DFT results

PET-OMAD-S (machine-learned potential) gives monoclinic K4LiCuAsBi (space group Cm) a ΔH_f of -0.36 eV/atom.

GGA-PBEsol gives monoclinic CaTa2Sb2O11 (space group Cm) an electron effective mass of 0.47 m₀.

LAK gives ZnY2Pd3 (space group P4/mmm) (remark: doubtful: the k-mesh, or the interpolation on it, may be too coarse) a density of electronic states g(E) within roughly 0.2 eV on either side of the Fermi level of 0.454 states/eV per atom.

PBEsol+DMFT predicts that V3Mn4Si (space group R-3m) (+1% uniaxial strain along [1-100]) has a largest paramagnetic-state d-shell local moment at long times of 0.299 μB, a largest instantaneous d-shell magnetic moment of 1.896 μB and a quasiparticle mass enhancement 1/Z of 1.375.

PBEsol+U predicts that cubic Gd3FeIn (space group Pm-3m) (remark: doubtful) has a density of electronic states g(E) within roughly 0.2 eV on either side of the Fermi level of 0.890 states/eV per atom, a spin polarisation near the Fermi level of 20.47 % and a max. atomic spin moment m_s of 7.091 μB.

GGA-PBEsol predicts that orthorhombic Zr4V2Ge5 (space group Ibam) has a density of electronic states g(E) within roughly 0.4 eV on either side of the Fermi level of 0.563 states/eV per atom.

r²SCAN gives layered perovskite Sr2RuO4 (space group I4/mmm) (pressure: 5 GPa) a mean atomic volume of 13.2 Å³/atom. Experimentally, Sr2RuO4 (I4/mmm) at ambient pressure has a volume of 13.60 Å³/atom (diffraction).

GFN1-xTB (tight binding) predicts that rhombohedral Pb3MgSe4 (space group R-3m) (-1.5% strain applied along the [1-100] axis) has a mean atomic volume of 24.4 Å³/atom.

PET-OMAD-S+D3(BJ) (machine-learned potential) predicts that tetragonal AgCuHgSiS4 (space group I-4) has a G_VRH of 21.18 GPa, a VRH Young's modulus of 58.47 GPa, an elastic stiffness constant C11 of 100.8 GPa, an elastic stiffness constant C12 of 77.40 GPa, an elastic stiffness constant C13 of 70.22 GPa and an elastic stiffness constant C33 of 95.07 GPa.

HSE predicts that tetragonal LaAu6Si2 (space group P4/mmm) ((001)-plane biaxial strain: -1.6%) has a density of electronic states g(E) within roughly 0.2 eV on either side of the Fermi level of 0.296 states/eV per atom and an average in-plane stress (tensile positive) of -0.859 GPa.

MACE-MPA-0 (machine-learned potential) gives rhombohedral ZnHfO3 (space group R-3) (remark: without LO-TO splitting) a highest phonon wavenumber at q = 0 (without LO–TO splitting) of 620 cm-1.

GGA-PBEsol predicts that triclinic ordered Rb0.5K0.5AgCl3 (space group P-1) (pressure: 8 GPa) has a mean atomic volume of 21.1 Å³/atom.

r²SCAN+D3(BJ) gives trigonal ordered WS0.5Se1.5 (space group P3m1) a cell length a of 3.265 Å, a length of lattice vector c of 12.90 Å, a density ρ of 8.874 g/cc and a mean nearest-neighbor separation of 2.490 Å.

GGA-PBEsol gives monoclinic Ta3SnO8 (space group P2) a mean atomic volume of 12.7 Å³/atom.

HSE06+D3(BJ) gives monoclinic C5H5NO3S (space group P21/c) (pressure: 4 GPa) a mean atomic volume of 8.4 Å³/atom. In the lab, C5H5NO3S (P21/c) at ambient pressure shows a volume of 10.26 Å³/atom (298 K, diffraction).

PET-MAD-S 1.6 (machine-learned potential) gives MgHf2B6 (space group P6/mmm) a G_VRH of 155.5 GPa, a VRH Young's modulus of 357.0 GPa, an elastic stiffness constant C11 of 396.5 GPa, an elastic stiffness constant C12 of 80.22 GPa, an elastic stiffness constant C13 of 61.01 GPa and an elastic stiffness constant C33 of 331.4 GPa.

PET-OMat-S (machine-learned potential) gives tetragonal Co4NiAl3 (space group P4mm) a mean atomic volume of 12.0 Å³/atom.

HSE gives orthorhombic SrPbSnO4 (space group Cmcm) a density ρ of 7.566 g/cc, a mean nearest-neighbor separation of 2.144 Å, a cell length a of 5.744 Å, a b-axis length of 12.67 Å, a length of lattice vector c of 5.759 Å and an average distance from the Pb site to the atoms in its nearest-neighbour shell of 2.349 Å.

r²SCAN gives hexagonal Na2NbVS4 (space group P-6m2) (remark: doubtful: the gap is so narrow that the bands may be inverted) a direction-averaged hole mass m_h (harmonic mean) of 0.894 m₀.

r²SCAN predicts that CuRh2Se4 (space group Fd-3m) (-2.25% biaxial strain in the (100) plane) has a theoretical bandgap of 0.00 eV. Experiment gives unstrained CuRh2Se4 (spinel, Fd-3m) a band gap of 0 eV (a metal, no gap).

r²SCAN gives monoclinic Nb2NiPt (space group P2/m) a cell length a of 4.927 Å, a b-axis length of 2.759 Å, a length of lattice vector c of 8.960 Å, a density ρ of 11.99 g/cc, a mean nearest-neighbor separation of 2.666 Å and an angle β between the conventional lattice vectors a and c of 90.40 °.

LDA gives orthorhombic Bi2GeO5 (space group Cmc21) ((001)-plane biaxial strain: +1.5%) a theoretical bandgap of 2.37 eV. As measured, Bi2GeO5 (orthorhombic, Cmc21) has an optical gap of 3.35 eV (powder, nanostructure, from absorption edge near 370 nm, nanosheet microflowers, UV-vis diffuse reflectance).

GGA-PBEsol predicts that hexagonal Ti6RuTeSe (space group P-62m) has a mean atomic volume of 16.5 Å³/atom.

r²SCAN predicts that tetragonal WCo3CuAl3 (space group P4mm) has a density ρ of 8.220 g/cc, a mean nearest-neighbor separation of 2.499 Å, a cell length a of 2.962 Å, a length of lattice vector c of 11.63 Å and an average W-site bond length (14 nearest neighbors) of 2.875 Å.

HSE predicts that KAlSe2 (space group I-42d) (at 8 GPa) has a relative volume variation of -19.67 %.

r²SCAN gives orthorhombic WMoIrRh (space group Pmmm) a polycrystalline transverse sound velocity of 3.331 km/s and an elastic Debye temperature θ_D of 450.5 K.

PET-MAD-S 1.6+D3(BJ) (machine-learned potential) predicts that C28H20N2O2S2 (space group P21/c) (at 2 GPa) (remark: without LO-TO splitting) has a highest phonon wavenumber at q = 0 (without LO–TO splitting) of 3256 cm-1.

HSE gives trigonal Ga2Al2NP3 (space group P3m1) (+1.5% strain applied along the [0001] axis) an avg. transverse strain ε_T of -0.216 %.

r²SCAN predicts that cubic Cr4CoGaS8 (space group F-43m) has a magnetic moment of 1.00 μB/atom.

GGA-PBEsol predicts that tetragonal Sr2CuPd3P4 (space group P-4m2) (using the Sr2CuNi3P4 cell parameters) has a density of electronic states g(E) within roughly 0.2 eV on either side of the Fermi level of 0.313 states/eV per atom.

WC predicts that cubic CoAu7 (space group Fm-3m) (remark: not the ground state; doubtful) has a magnetic moment of 0.22 μB/atom.

PBEsol+SOC gives tetragonal FeSi2 (space group I4/mmm) a magnetic moment of 0.25 μB/atom.